Co3 Ru2 Si10 (space group R-3m, No. 166) | vdW-DF-C09 (remark: doubtful: it includes the strain energy of another functional's geometry) | formation enthalpy: -0.39 eV/atom
Cd4 S1 Se2 Sn1 Te2 (space group C2/m, No. 12) | N12 (remark: doubtful: it includes the strain energy of another functional's geometry) | formation enthalpy: -0.30 eV/atom
VB4 (space group Immm) | optB88-vdW | formation enthalpy: -0.30 eV/atom
Ag2 O3 S1 (space group P2₁/c, No. 14) | PBEsol | formation enthalpy: -0.73 eV/atom; vs expt.: formation enthalpy -491 kJ/mol
Au1 La1 (space group P6₃/mmc, No. 194) | RPA@r²SCAN | formation enthalpy: -0.59 eV/atom
C1 Ge6 Si3 (space group R3m, No. 160) | PBEsol | formation enthalpy: 0.24 eV/atom
Cu4Ba2SrCaBi4 (space group C2/m) | r2SCAN | formation enthalpy: -0.64 eV/atom
C5 Mo2 Si2 Ta1 (space group P3m1, No. 156) | PBEsol | formation enthalpy: 0.16 eV/atom
C2 Cr2 Hf3 N3 (space group R3m, No. 160) | HSE06 (remark: doubtful: it includes the strain energy of another functional's geometry) | formation enthalpy: -0.95 eV/atom
Cr1 O6 Te1 (space group P4/mmm, No. 123) | r2SCAN | formation enthalpy: -0.95 eV/atom
Cu4 Se5 Si2 Te1 (space group Cm, No. 8) | HSE06 | formation enthalpy: -0.38 eV/atom
Al1 Hg2 Rb1 Te4 (space group I222, No. 23) | PBEsol | formation enthalpy: -0.42 eV/atom
ordered MgIn₀.₇₅Ga₀.₂₅ (space group P4/mmm, No. 123) | PET-OMat-S (machine-learned potential) | formation enthalpy: -0.11 eV/atom
ordered Nb₀.₇₅Ta₀.₂₅O₂ (space group Pmmm, No. 47) | PBEsol | formation enthalpy: -2.66 eV/atom
Ti2FePtNi4Pd4 (space group P1) | PBEsol | formation enthalpy: -0.41 eV/atom
Sb2 Si1 Te4 (space group R-3m, No. 166), R-3m order with 20% unlike pairs | SCAN+rVV10 (remark: doubtful: it includes the strain energy of another functional's geometry) | formation enthalpy: 0.03 eV/atom
C6 F4 I2 (space group P2₁/c, No. 14) | rVV10 | formation enthalpy: -0.61 eV/atom
C3 Si1 (space group Pmma, No. 51) | PBEsol | formation enthalpy: 0.42 eV/atom
Mo3 Ta1 Ti2 (space group I4/mmm, No. 139) | PBEsol | formation enthalpy: -0.09 eV/atom